* Co (Fm-3m): LDA density of states within about 0.2 eV of the Fermi energy 1.239 states/eV per atom, average electron speed at the Fermi level 3.510 10⁵ m/s, spin polarization ratio near the Fermi energy -72.83 %, largest local spin magnetic moment μ_spin 1.631 μ_B; vs measured: Co (cubic close-packed (fcc), nanocrystalline, Fm-3m): ordered moment 1.8 μB (film, 21.6 nm, for Co, 300 K, SQUID magnetometry)
* Mo₂V₂Se₃Te₅ (Pm, monoclinic), isolated sheet, 2-layer stack: LDA density of states within about 0.2 eV of the Fermi energy 0.505 states/eV per atom
* Ni₃Fe, (111)-oriented film, around 10 angstroms thick, outermost nickel swapped out for cobalt: revPBE density of states within about 0.2 eV of the Fermi energy 0.907 states/eV per atom, largest local spin magnetic moment μ_spin 2.968 μ_B
* Hf2CN (P-3m1), (10-10) surface, 5.5 Å film: LDA density of states within about 0.2 eV of the Fermi energy 0.770 states/eV per atom
* rutile IrO₂: rVV10 density of states within about 0.2 eV of the Fermi energy 0.509 states/eV per atom
* B20 MnSi (P213), (001) surface, 9.0 Å film: PBE density of states within about 0.2 eV of the Fermi energy 0.547 states/eV per atom, spin polarization ratio near the Fermi energy -37.69 %, largest local spin magnetic moment μ_spin 2.729 μ_B
* TlIn (R-3m, rhombohedral): PBEsol density of states within about 0.2 eV of the Fermi energy 0.500 states/eV per atom, average electron speed at the Fermi level 11.39 10⁵ m/s
* YHfCoNi (Pmc2₁, orthorhombic), (010) surface plane, 15.4 Å thick: PBE density of states within about 0.2 eV of the Fermi energy 0.819 states/eV per atom
* hcp Pb, (10-10) surface plane, 12.0 Å thick: rev-vdW-DF2 density of states within about 0.2 eV of the Fermi energy 0.616 states/eV per atom
* hexagonal MoP: PBEsol density of states within about 0.2 eV of the Fermi energy 0.383 states/eV per atom, average electron speed at the Fermi level 6.318 10⁵ m/s
* Sn₂GeSi, (010)-oriented film, thickness ≈ 8 Å, indices referred to the ordered cell, As substituted for the outermost Ge: r²SCAN (remark: doubtful) density of states within about 0.2 eV of the Fermi energy 0.460 states/eV per atom
* half-Heusler NiZnSb, (110) surface plane, 6.2 Å thick: PBE (remark: doubtful) density of states within about 0.2 eV of the Fermi energy 0.695 states/eV per atom
* ZrNbN₂ (P-6m2, hexagonal), (11-20) surface plane, 6.1 Å thick: r²SCAN density of states within about 0.2 eV of the Fermi energy 0.486 states/eV per atom
* Hf₃SSe₂Te₃ (Cm, monoclinic): rev-vdW-DF2 density of states within about 0.2 eV of the Fermi energy 0.201 states/eV per atom
* AgRu (P-6m2), (11-20) surface, 6.7 Å film: PBEsol density of states within about 0.2 eV of the Fermi energy 1.006 states/eV per atom
* MoN (P63/mmc), (11-20) surface, 7.2 Å film: PBEsol density of states within about 0.2 eV of the Fermi energy 0.606 states/eV per atom
* In2AlNSb2 (I-4m2): r²SCAN density of states within about 0.2 eV of the Fermi energy 0.266 states/eV per atom
* Cs, (110) film, about 8 Å thick: PBEsol density of states within about 0.2 eV of the Fermi energy 1.190 states/eV per atom
* L12 LiAl₃, (111) surface plane, 4.6 Å thick: PBEsol (remark: doubtful) density of states within about 0.2 eV of the Fermi energy 0.446 states/eV per atom
* Nb₂CN (P-3m1, trigonal), (10-10) surface plane, 10.4 Å thick: PBEsol density of states within about 0.2 eV of the Fermi energy 0.388 states/eV per atom
* NaBi₃ (P6₃/mmc, hexagonal), (0001) surface plane, 8.4 Å thick: PBE+D3(BJ) density of states within about 0.2 eV of the Fermi energy 0.377 states/eV per atom
* CoPtGe₂ (Pmn2₁, orthorhombic), (100) surface plane, 5.4 Å thick: r²SCAN+rVV10 density of states within about 0.2 eV of the Fermi energy 0.660 states/eV per atom
* NiSn (Pnma, orthorhombic): r²SCAN+rVV10 density of states within about 0.2 eV of the Fermi energy 0.282 states/eV per atom
* SrFe₂As₂ (I4/mmm, tetragonal), (101) surface plane, 7.4 Å thick: PW91 (remark: doubtful) density of states within about 0.2 eV of the Fermi energy 0.832 states/eV per atom